Compound	Space group	System	expt.	Functional	Remark	Calculated band gap [eV]
SrRu2O6	P-31m	+0.75% biaxial strain in the (11-20) plane	unstrained SrRu2O6 (P-31m): band gap = 0.4 eV (single crystal, 10 K, Ru L3 RIXS)	N12	-	0.00
rhombohedral Rb2K2ZnP2	R-3m, no. 166	-	-	hybrid DFT (HSE06)	-	1.56
trigonal Sn3Zn3Se5Te	P3m1, no. 156	-	-	TASK	-	0.61
monoclinic Co10CuPd	Cm, no. 8	-	-	DFT (r2SCAN)	-	0.00
tetragonal Ta3Hf4	I4/mmm, no. 139	-	-	hybrid DFT (HSE06)	-	0.00
tetragonal Pb5S2SeTe2	I4mm, no. 107	-	-	DFT (LDA)	doubtful: the gap is so narrow that the bands may be crossed or inverted	0.13
tetragonal Mn8Ge	I4/mmm, no. 139	biaxially strained by -1.6% in the (001) plane	-	DFT (LDA)	-	0.00
rhombohedral GeBr3	R-3, no. 148	at the lattice parameters of GeI3	-	evGW0@r2SCAN	-	6.08